Calculations on orthorhombic AuCu₂Ge in Cmmm with DFT-r2SCAN yield a computed VBM–CBM gap of 0.00 eV.
With DFT-r2SCAN, we obtain for hexagonal Cu₂Ca₂S₃ in P6₃/mmc a computed VBM–CBM gap of 2.00 eV.
With r²SCANh, we obtain for ilmenite-type silver antimonate a computed VBM–CBM gap of 1.62 eV. In the lab, AgSbO3 (R-3) shows a band gap of 2.5 eV (ilmenite, ceramic, 300 K, spectroscopic ellipsometry).
Calculations on tetragonal PtPdCo₂Ge₂ in P4mm with DFT-r2SCAN yield a computed VBM–CBM gap of 0.00 eV.
With r²SCAN+rVV10, we obtain for triclinic SnZnAg₂S₃ in P1 a computed VBM–CBM gap of 1.36 eV.
Calculations on rhombohedral BeFe₉Mn₆Ti₆Zr₂ in R-3m with DFT-r2SCAN yield a computed VBM–CBM gap of 0.00 eV.
Calculations on hexagonal PdS₂O₇ (palladium(II) disulfate) in P6₃/m with DFT-HSE06 yield a computed VBM–CBM gap of 2.33 eV.
With GW (G₀W₀@r²SCAN), we obtain for hexagonal LiSi₂N₃ in P6₁ a computed VBM–CBM gap of 6.48 eV. As measured, LiSi2N3 (Cmc21) has an optical gap of 6.4 eV (the energy of exciton creation, at an unstated temperature, by diffuse reflectance).
Calculations on tetragonal VSr₃O₅ in I4/mcm with DFT-HSE06 yield a computed VBM–CBM gap of 1.45 eV.
Calculations on tetragonal SnGe₂Si in P-4m2 with DFT-r2SCAN yield a computed VBM–CBM gap of 0.29 eV.
Calculations on monoclinic PbPdNd₂ in P2₁/m with DFT-r2SCAN (remark: 4f levels left out) yield a computed VBM–CBM gap of 0.00 eV.
With r²SCAN+rVV10, we obtain for Sb3Te5 in P2/c (remark: without spin-orbit coupling) a computed VBM–CBM gap of 0.14 eV.